Calculated properties

## WTiSi2 (space group No. 187), (010)-oriented surface, film thickness 4.5 Å
LDA results
calculated E_gap: 0.00 eV

## InGa2AlO6 (space group No. 8), Co_Ga defect (site 1 of 2), 1 out of 6
PBE results
net spin magnetic moment per cell: 4 μB
largest local magnetic moment (spin contribution): 2.937 μB

## YNbO4 (yttrium niobate) (space group No. 4), (100)-oriented surface, film thickness 10.2 Å
HSE06+D3(BJ)-ATM results
calculated E_gap: 4.17 eV
expt.: bulk YNbO4 (monoclinic fergusonite, C2/c): band gap 4.55 eV (powder, UV-vis diffuse reflectance)

## WSe2 (tungsten diselenide), Br_Se defect in a sheet, 1 out of 24
PBEsol results
remark: doubtful
energy of substitution: 1.51 eV

## orthorhombic lead hafnate (space group No. 55)
PBE results
remark: doubtful: it includes the strain energy of another functional's geometry
enthalpy of formation: -2.59 eV per atom

## K9Te3HF2 (space group No. 164)
PBEsol results
V/N: 28.7 Å³ per atom

## WMoN2 (space group P63/mmc)
PET-MAD-S 1.6 (machine-learned potential) results
enthalpy of formation: -0.36 eV per atom

## Sc4S3Se3, Se_S^× defect (6-fold site) in a sheet, supercell of 20 atoms
HSE06 results
VBM depth below vacuum: 7.01 eV

## Ga7AsSb6 (space group No. 8), P_Sb defect (site 3 of 6), 1 out of 18
PBE results
energy of substitution: -0.27 eV

## Nb2CP (space group No. 194), (11-20)-oriented surface, film thickness 4.9 Å
r2SCAN results
γ_surf: 2.44 J m-2

## MgGa2GeN4 (space group I-4), neutral Mg vacancy, 40-atom cell, from the pure elements
PBEsol results
E_f: 6.53 eV

## K5Cl3Br2 (space group No. 166), (11-20)-oriented surface, film thickness 4.5 Å
AM05 results
VBM depth below vacuum: 5.58 eV

## Pd4S (tetrapalladium sulfide) (space group No. 114), O_S defect, 1 out of 8
r2SCAN results
density of states N(E) averaged over approximately E_F ± 0.4 eV: 0.590 states/eV per atom

## Ge5Si7 (space group No. 1), Vac_Ge^× defect (site 4 of 5), 24-atom cell, Ge-rich growth conditions
PBEsol results
remark: doubtful
E_f: 2.45 eV

## Ge (space group P43212), Si substituting for Ge (site 1 of 2), 1 in 24
PET-OMAD-S (machine-learned potential) results
energy of substitution: 0.18 eV

## NbMoCN (space group R3m), O substituting for N, 25% O
PBE results
cell parameter a: 3.136 Å
c: 15.54 Å
average bond length at the dopant site (6 nearest neighbors): 2.368 Å
relative change in mean atomic volume: 1.512 %